First-principles data

* ordered MnSe0.5Te0.5 [P3m1]: PET-OMat-S (machine-learned potential) (remark: not the ground state) elastic modulus C44 10.72 GPa, Poisson's ratio νH in the Hill approximation 0.353, polycrystalline longitudinal sound velocity 3.344 km/s, S-wave velocity of the polycrystalline material 1.593 km/s, θD from elastic constants 173.7 K
* hexagonal Mg2Ni, ε_biax = -0.75% in the (10-10) plane: DFT (PBEsol) cell parameter along the c axis 12.97 Å, density 3.610 g/cm3, mean distance to the closest neighbouring atom 2.607 Å, minimum first-shell coordination distance d_min of Ni 2.551 Å, distance from nickel to the furthest atom in its first coordination sphere 2.659 Å, out-of-plane strain normal to (10-10) 0.493 %; vs measured: unstrained Mg2Ni (hexagonal, P6222): a = 5.212, c = 13.247 Å, density 3.43 g/cm³ (calculated from unit cell)
* MgZn5S6 [Cm]: r2SCAN meta-GGA atomic volume 20.1 Å³/atom
* Pt2PdNiSi4 [Pm]: r2SCAN meta-GGA density of electronic states g(E) within roughly 0.2 eV on either side of the Fermi level 0.242 states/eV per atom
* WMoSTe2Se [Pmn2_1], ε_biax = +3.6% in the (010) plane: PBE+D3(BJ) (remark: doubtful: the gap is so narrow that the bands may be inverted) average electron effective mass 0.63 m_e
* Hf2Si2PI [P4mm], +1% uniaxial strain along [001]: AM05 calculated band gap 0.00 eV
* ordered In2Se0.5S0.5 [P3m1]: r2SCAN+rVV10 density of electronic states g(E) within roughly 0.4 eV on either side of the Fermi level 0.260 states/eV per atom
* CsCl-type ruthenium aluminide: MACE-MPA-0 (machine-learned potential) atomic volume 13.6 Å³/atom; vs measured: volume 13.39 Å³/atom (diffraction)
* germanium dioxide (GeO2) [I4_1/amd]: GW (G0W0 from PBE) calculated band gap 5.00 eV; vs measured: GeO2 (rutile, P42/mnm): band gap 4.6 eV
* ordered AlAs0.5Sb0.5 [P-4m2], ε_biax = +3% in the (001) plane: DFT (PBEsol) out-of-plane strain normal to (001) -3.138 %
* ordered MgSe0.75S1.25 [P1]: HSE06@PBE calculated lowest direct band-gap energy E_dir 1.301 eV
* SnPb3O4 [I4mm]: SCAN orientationally averaged effective hole mass (harmonic average) 3.243 m_e